formula  space group  case  theory  remark  result  observed
Co3ZnSi5  P3m1  +3.6% biaxial strain in (0001), no Poisson relaxation  PBE  -  average nearest-neighbor distance 2.351 Å; shortest Zn–neighbor distance in the first coordination shell 2.453 Å; maximum first-shell bond length around zinc 2.858 Å  -
Hg2AsBr  P3m1  -  PET-OMAD-S (machine-learned potential)  -  formation enthalpy -0.1 eV atom⁻¹  -
SnGe3O8  Immm  -  LAK  -  theoretical Eg (direct) 2.235 eV  -
NaLiC2  C2/c  -  PBE  -  unit-cell parameter a 6.438 Å; cell length b 6.159 Å; lattice constant c 6.144 Å; density 1.495 g/cm^3; average nearest-neighbor distance 1.820 Å; β angle of the conventional unit cell 100.2 degrees  -
Ca2LaCP  P4mm  +0.75% isotropic strain within the (001) plane  r²SCAN  -  E_strained − E_unstrained 0.729 meV atom⁻¹; average in-plane stress (tensile positive) 0.617 GPa  -
ilmenite-type ZnSiO3  R-3  -  PBE+D3(BJ)  -  volume per atom 9 A^3/atom  ZnSiO3 (C2/c): volume = 11.05 Å³/atom (diffraction)
Hf3ZrO8  C2/m  -  PBE  -  volume per atom 13 A^3/atom  -
normal spinel magnesium orthostannate  Fd-3m  -  PBEsol+D3(BJ)  without LO-TO splitting  maximum zone-center phonon frequency (no LO-TO splitting) 718 1/cm  -